DFT results

According to optB88-vdW, Ti3GeO8 [C222] has a V/N of 11.6 Å³ per atom. At the SevenNet-l3i5 (machine-learned potential) level, tetragonal MoRh6Ga [P4/mmm, no. 123] shows a V/N of 14.3 Å³ per atom. According to DFT (LDA), K2Ag2TiS4 [C222] has a V/N of 23.0 Å³ per atom. At the PET-OMAD-S (machine-learned potential) level, tetragonal ZrSnO4 [I-4m2, no. 119] shows a V/N of 14.1 Å³ per atom. At the DFT (r2SCAN) level, hexagonal ThTlInF6 [P-6, no. 174] (ε_biax = +1.5% in the (0001) plane) shows a V/N of 17.8 Å³ per atom. At the WC level, rhombohedral Sb3Te2 [R-3m, no. 166] (remark: doubtful: it relaxed to a cell whose proportions differ from the given one's by over 8%) shows a V/N of 31.0 Å³ per atom. According to DFT-PBEsol, cubic Mg3HgTe4 [P-43m, no. 215] has a V/N of 33.7 Å³ per atom. At the r2SCAN+SOC level, HfIr5Al4 [P4/mmm] shows a V/N of 14.1 Å³ per atom. Measurements on Cu3PS4 (Pmn21) find a volume of 17.52 Å³/atom (diffraction). According to r2SCAN-L, cubic copper(I) tetrathiophosphate [P-43m, no. 215] has a V/N of 17.4 Å³ per atom. According to PET-OMat-S (machine-learned potential), orthorhombic Ga2SSe2 [Imm2, no. 44] has a V/N of 25.4 Å³ per atom. At the PET-OMat-S (machine-learned potential) level, Y3InN [Pm-3m] (+1.5% biaxial strain in the (001) plane) shows a V/N of 22.9 Å³ per atom. At the DFT (r2SCAN) level, monoclinic YSc5C4 [C2/m, no. 12] shows a V/N of 17.5 Å³ per atom. According to hybrid DFT (HSE06), orthorhombic Ti4N3O [Cmmm, no. 65] has a V/N of 9.4 Å³ per atom. At the DFT (r2SCAN) level, tetragonal BaRh2GeAs [I4mm, no. 107] (ε_biax = -1.5% in the (001) plane) shows a V/N of 21.3 Å³ per atom. According to PET-MAD-S 1.6 (machine-learned potential), monoclinic Sr2Ga2Al2TeS7 [Cm, no. 8] has a V/N of 24.8 Å³ per atom. At the rev-vdW-DF2 level, tetragonal LaRu2SiAs [I4mm, no. 107] (under an applied pressure of 4 GPa) shows a V/N of 17.8 Å³ per atom. At the DFT (r2SCAN) level, Ba2Mn4PbGe3 [Amm2] (remark: doubtful: it relaxed to a cell whose proportions differ from the given one's by over 8%) shows a V/N of 24.6 Å³ per atom. In experiments on unstrained KZrF5 (P-1), the volume is 13.64 Å³/atom (293 K, diffraction). According to DFT (LDA), orthorhombic KZrF5 [Immm, no. 71] (ε_biax = -1% in the (001) plane) has a V/N of 18.2 Å³ per atom. Experimentally, HfPtSi (Pnma) has a volume of 15.91 Å³/atom (diffraction). According to PET-MAD-S 1.6+D3(BJ) (machine-learned potential), cubic HfPtSi [F-43m, no. 216] has a V/N of 18.4 Å³ per atom. According to hybrid DFT (HSE06), Pd2PtAg [P4/mmm] has a V/N of 15.6 Å³ per atom. At the hybrid DFT (HSE06) level, rhombohedral Sr6Ca2N4Se [R3m, no. 160] shows a V/N of 26.7 Å³ per atom. At the DFT-PBEsol level, tetragonal Pt4SO3 [I-42m, no. 121] shows a V/N of 14.0 Å³ per atom. According to AM05, PtNiSi [P3m1] (+3.6% uniaxial strain along [1-100]) has a V/N of 13.1 Å³ per atom. At the rVV10 level, monoclinic BiSb3S6 [Cm, no. 8] (under an applied pressure of 0.5 GPa) shows a V/N of 26.0 Å³ per atom.